DFT results

crystal, symmetry, case, theory, result, experimental value
C4H20B4Cl2N2O6, P-1, at a pressure of 3 GPa, r²SCAN+D3(BJ), lattice constant a 4.689 Å; lattice constant b 8.510 Å; lattice constant c 8.672 Å; density 1.692 g/cm³; mean distance to the nearest neighbour 1.149 Å, -
Sn3Si2, R3m, uniaxial strain ε = +1.6% along [11-20], r2SCAN, lattice constant a 4.330 Å; lattice constant c 52.89 Å; density 4.731 g/cm³; mean distance to the nearest neighbour 2.576 Å; shortest distance from Sn to its first shell of neighbours 2.592 Å; longest distance from Sn to its first shell of neighbours 2.847 Å, -
CdCN2, R-3m, -, r2SCAN, lattice constant a 3.556 Å; lattice constant c 14.58 Å; density 4.754 g/cm³; mean distance to the nearest neighbour 1.517 Å, "a = 3.532, c = 14.555 Å (diffraction)"
Zr2TiNi4Si4, Imm2, -, r2SCAN, lattice constant a 3.791 Å; lattice constant b 6.368 Å; lattice constant c 12.48 Å; density 6.367 g/cm³; mean distance to the nearest neighbour 2.411 Å, -
Re3TaTi, Fmm2, at a pressure of 10 GPa, r2SCAN, lattice constant a 3.091 Å; lattice constant b 4.469 Å; lattice constant c 21.68 Å; density 17.47 g/cm³; mean distance to the nearest neighbour 2.644 Å; shortest distance from Ta to its first shell of neighbours 2.702 Å, -
Co2Ti3ZrGe2, Pm, -, r2SCAN, lattice constant a 5.157 Å; lattice constant b 3.706 Å; lattice constant c 6.492 Å; density 6.667 g/cm³; mean distance to the nearest neighbour 2.485 Å; β of the conventional cell 91.43 °, -
orthorhombic ZnGeN2, Pna21, +2.25% uniaxial strain along [100], r2SCAN, lattice constant a 5.576 Å; lattice constant b 6.385 Å; lattice constant c 5.177 Å; density 5.984 g/cm³; mean distance to the nearest neighbour 1.906 Å; shortest distance from N to its first shell of neighbours 1.858 Å, "ZnGeN2 (Pna21): a = 5.467, b = 6.446, c = 5.191 Å (powder XRD, on the paper's own axes)"
Al6NP4As, P3m1, at a pressure of 4 GPa, HSE06, lattice constant a 3.720 Å; lattice constant c 18.35 Å; density 2.830 g/cm³; mean distance to the nearest neighbour 2.229 Å; shortest distance from Al to its first shell of neighbours 1.868 Å; longest distance from Al to its first shell of neighbours 2.391 Å, -
NOClF4, I4cm, at a pressure of 2 GPa, HSE06+D3, lattice constant a 5.996 Å; lattice constant c 10.32 Å; density 2.531 g/cm³; mean distance to the nearest neighbour 1.574 Å; shortest distance from O to its first shell of neighbours 1.086 Å; longest distance from O to its first shell of neighbours 1.086 Å, -
V2NbTaO6, R3, FM ordering, r2SCAN, lattice constant a 5.141 Å; lattice constant c 14.59 Å; density 7.036 g/cm³; mean distance to the nearest neighbour 2.039 Å, -
Mo3Ru3AgAl, Pmm2, -, r2SCAN, lattice constant a 4.890 Å; lattice constant b 4.998 Å; lattice constant c 4.873 Å; density 10.12 g/cm³; mean distance to the nearest neighbour 2.457 Å, -
Mo5Ge3, I4/mcm, -2.25% uniaxial strain along [110], r2SCAN, lattice constant a 9.775 Å; lattice constant c 4.989 Å; density 9.727 g/cm³; mean distance to the nearest neighbour 2.544 Å; shortest distance from Ge to its first shell of neighbours 2.494 Å; longest distance from Ge to its first shell of neighbours 2.841 Å, "unstrained Mo5Ge3 (W5Si3 type, I4/mcm): a = 9.837, c = 4.973 Å"
Nb3B4, Immm, -1% equibiaxial strain in (100), r2SCAN, lattice constant a 3.161 Å; lattice constant b 3.269 Å; lattice constant c 13.96 Å; density 7.414 g/cm³; mean distance to the nearest neighbour 2.060 Å; shortest distance from B to its first shell of neighbours 1.790 Å, "Nb3B4 (Immm): a = 3.137, b = 3.305, c = 14.82 Å (diffraction, on the paper's own axes); unstrained Nb3B4 (D7b, orthorhombic, Immm): density 7.33 g/cm³"
AgPd3Sc2, P4mm, -2% equibiaxial strain in (001), r2SCAN, lattice constant a 3.348 Å; lattice constant c 9.110 Å; density 8.407 g/cm³; mean distance to the nearest neighbour 2.761 Å; shortest distance from Pd to its first shell of neighbours 2.706 Å; longest distance from Pd to its first shell of neighbours 3.348 Å, -
C24H12Cl4N4O2S8, P-1, at 3 GPa, r²SCAN+D3(BJ), lattice constant a 3.503 Å; lattice constant b 11.46 Å; lattice constant c 15.40 Å; density 2.168 g/cm³; mean distance to the nearest neighbour 1.302 Å; shortest distance from S to its first shell of neighbours 1.708 Å, "C24H12Cl4N4O2S8 (P-1): a = 3.757, b = 12.243, c = 15.804 Å (293.1 K, X-ray diffraction, on the paper's own axes)"
BeAg2GeO4, I-4, -, r2SCAN, lattice constant a 4.955 Å; lattice constant c 7.670 Å; density 6.374 g/cm³; mean distance to the nearest neighbour 1.847 Å, -